DFT-PBE run on wurtzite InP in P63mc finished: volume = 26.4 Å3/atom; vs lab value: InP (F-43m): volume = 25.41 Å³/atom (diffraction)
DFT-PBE run on ordered In₀.₅Ga₁.₅O₃ in Cm, -1% uniaxial strain along [100] finished: computed E_g^dir = 1.698 eV; vs lab value: In0.5Ga1.5O3 (alloy, monoclinic beta-Ga2O3 type (dominant), C2/m): band gap = 4.55 eV (film)
PET-OMAD-S (machine-learned potential) run on hP6-tungsten diboride finished: volume = 9.4 Å3/atom; vs lab value: WB2 (P6/mmm): volume = 8.03 Å³/atom (diffraction)
PBE0 run on ordered Ge₀.₁₂₅Si₀.₈₇₅ in Amm2 finished: computed band gap = 1.88 eV
PW91 run on SiIn in I-4m2, at 2 GPa finished: computed band gap = 0.00 eV
PBE0@PBE run on cesium silicofluoride (Cs₂SiF₆) in Fm-3m, on the lattice of Cs2GeF6 finished: computed E_g^dir = 10.04 eV
DFT-PBE run on Ti₂MnFe in P4/mmm, +2.25% biaxial strain in the (001) plane finished: volume = 13.5 Å3/atom
DFT-PBEsol run on ordered AlP₀.₅As₀.₂₅Sb₀.₂₅ in Pmm2, -3% biaxial strain in the (010) plane, other dimensions held finished: elastic strain energy = 24.49 meV atom⁻¹, avg. in-plane stress (+ = tension) = -5.914 GPa
DFT-PBE run on AgBiPBr in Pm, at 1.5 GPa finished: lattice parameter a = 4.009 Å, b lattice parameter = 4.098 Å, unit-cell parameter c = 12.02 Å, theoretical density = 7.287 g/cm3, average nearest-neighbour interatomic distance = 2.696 Å, mean radius of the first coordination shell around the bromine site = 2.919 Å
DFT-PBEsol run on caesium hexafluoronickelate(IV) (Cs₂NiF₆) in Fm-3m finished: computed band gap = 1.70 eV
DFT (r2SCAN) run on half-Heusler ScPtSb in F-43m finished: lowest q = 0 optical phonon frequency ν_opt (minus sign if imaginary) = 153.6 cm-1
PBE0 run on h-boron nitride, +1% uniaxial strain along [1-100] finished: computed E_g^dir = 5.519 eV; vs lab value: BN (hexagonal (h-BN), P63/mmc): smallest direct gap = 6.45 eV (film, doped, 300 K, photocurrent excitation spectroscopy)